First-principles data

* MgSc2Hf (#65): DFT-r2SCAN volume 23.4 Å³ per atom
* VIrSb (#216), at 2.5 GPa: r2SCAN+rVV10 volume 18.3 Å³ per atom
* BaHfAs2O8 (C2/m): SevenNet-0 (machine-learned potential) volume 16.6 Å³ per atom
* Sn2HfGeP4 (#8): DFT-r2SCAN volume 26.4 Å³ per atom
* AgSn (#63): HISS+SOC (remark: doubtful: it relaxed to a cell whose proportions differ from the given one's by over 8%) volume 22.0 Å³ per atom
* PdAuZn (#107), +2.25% biaxial strain in the (001) plane: MS-PBEl volume 15.0 Å³ per atom
* Ti2Ag (#139): AM05 volume 16.6 Å³ per atom
* WCo5 (#189): PET-OMat-S (machine-learned potential) volume 11.3 Å³ per atom
* GeC (#44): HSE03 volume 12.1 Å³ per atom
* Sc2Al3AgSe8 (#44): PET-MAD-S 1.6 (machine-learned potential) volume 23.2 Å³ per atom
* TiN (#187): DFT-r2SCAN volume 9.8 Å³ per atom [experiment: TiN (Fm-3m): volume = 9.49 Å³/atom (diffraction)]
* BeSnPAs (#24): DFT-PBEsol volume 20.7 Å³ per atom